Simulation summary

Calculations on ordered Mg<sub>0.5</sub>Hg<sub>0.5</sub>S (#160) with HSE12 yield a calculated E<sub>g</sub> of 2.02 eV.
With DD-PBE0+SOC, we obtain for MgTe<sub>6</sub>Zn<sub>5</sub> (#156) a calculated E<sub>g</sub> of 1.87 eV.
With HSE06, we obtain for Cd<sub>2</sub>CuGaSe<sub>4</sub> (#82) ((110) biaxial strain, ε<sub>∥</sub> = -3.6%, ε<sub>⊥</sub> = 0) a calculated E<sub>g</sub> of 1.37 eV.
With HSE06, we obtain for ordered In<sub>0.8</sub>Ga<sub>0.2</sub>P<sub>0.4</sub>Sb<sub>0.6</sub> (#160) ((0001) biaxial strain, ε<sub>∥</sub> = +2.4%, ε<sub>⊥</sub> = 0) a calculated E<sub>g</sub> of 0.00 eV.
With r2SCAN, we obtain for Fe6Al3VSi2 (Cmmm) (+1.6% uniaxial strain along [001]) a calculated E<sub>g</sub> of 0.00 eV.
Calculations on delta-Pd2Al3 (P-3m1) (at 1.5 GPa) with r2SCAN yield a calculated E<sub>g</sub> of 0.00 eV.
Calculations on CuMo<sub>3</sub>Nb<sub>3</sub>Ru (#25) with HSEsol yield a calculated E<sub>g</sub> of 0.00 eV.
Calculations on Ba<sub>2</sub>BiCd<sub>6</sub>Sb (#38) with rMS-RPBEl yield a calculated E<sub>g</sub> of 0.00 eV.
With DD-RSH-CAM, we obtain for AlAsO<sub>4</sub> (#141) a calculated E<sub>g</sub> of 6.90 eV.
With PBEsol, we obtain for Cd<sub>2</sub>O<sub>6</sub>SbY (#146) (applied [0001]–[11-20] shear of +1.5%) a calculated E<sub>g</sub> of 1.85 eV.
Calculations on WSnO4 (Pnna) with HSE06 (remark: doubtful: two programs disagree under PBEsol) yield a calculated E<sub>g</sub> of 2.38 eV. When it is measured, the band gap is 1.7 eV (α, orthorhombic).
Calculations on LiMn2GaO4 (I-42m) with PBEsol+DMFT (remark: not the ground state) yield a calculated E<sub>g</sub> of 2.71 eV.
With HISS, we obtain for Ge<sub>2</sub>Pt (#58) ((001) in-plane biaxial strain of -1%) a calculated E<sub>g</sub> of 0.00 eV. Experimentally, unstrained Ge2Pt (Pnnm) has a band gap of 0 eV (metallic, no gap).
With mBEEF, we obtain for IrNiRhTa (#47) (keeping the HfIrRhNi lattice) a calculated E<sub>g</sub> of 0.00 eV.
Calculations on CdS<sub>2</sub>SeZn<sub>2</sub> (#36) with HSE06 yield a calculated E<sub>g</sub> of 2.60 eV.
With GW (G0W0 from PBE), we obtain for LiNZn (#216) a calculated E<sub>g</sub> of 1.43 eV. When LiNZn (F-43m) is measured, the band gap is 1.91 eV (at an unstated temperature).